With r2SCAN, we obtain for Zr2Mo3Co intermetallic (space group P6_3/mmc) a B0 of 183 GPa.

With r²SCAN+rVV10, we obtain for Ag3BiSe4 (space group P2/c) an E_form of -0.12 eV per atom.

When PbGe4O9 (P321) is measured, the volume is 12.78 Å³/atom (diffraction). With r2SCAN, we obtain for lead tetragermanate (space group P321) an atomic volume of 12.8 Å³ per atom.

With HSE06, we obtain for the scandium indium selenide ScInSe2 (space group R-3m) a computed smallest direct gap of 1.52 eV and a computed band gap including spin-orbit coupling of 0.51 eV.

Calculations on the (001) surface of BaSrCuSi (space group Amm2) with r2SCAN yield a surface formation energy of 0.33 J/m².

Calculations on the (10-17) surface plane of potassium magnesium cadmium arsenide KMg2Cd2As3 (space group R-3m) with r2SCAN yield a surface formation energy of 0.50 J/m².

When Lu (P63/mmc) is measured, the cohesive energy is 428 kJ/mol (0 K). When Lu (hcp, P63/mmc) is measured, the density is 9800 kg/m³. Calculations on hexagonal close-packed lutetium (spin polarisation off) with r2SCAN yield a density of 10.02 g/cc, a crystal binding energy relative to isolated atoms of 4.30 eV per atom and a total DOS at the Fermi energy of 1.664 per eV per atom.

Calculations on the mercury cadmium telluride HgCd3Te4 (space group I-42m) with r2SCAN yield an electronic dielectric permittivity εel (r2SCAN meta-GGA) of 8.69.

Calculations on In2TeS5 (space group P1) with r2SCAN yield an E_form of -0.38 eV per atom.

Calculations on the (102) surface plane of niobium carbide Nb3C2 (space group Fddd) with r2SCAN yield an electron work function of 3.61 eV.

Calculations on the yttrium molybdenum oxide YMoO3 (space group R-3) with r²SCAN+U yield a surface V_O formation energy of 5.11 eV.

With r2SCAN, we obtain for the lanthanum tin oxide La5Sn2O12 (space group C2/m) a density of 6.19 g/cc, an energy above the lowest-energy combination of other phases of 64 meV atom⁻¹, a crystal binding energy relative to isolated atoms of 6.20 eV per atom and a total DOS at the Fermi energy of 0.52 per eV per atom.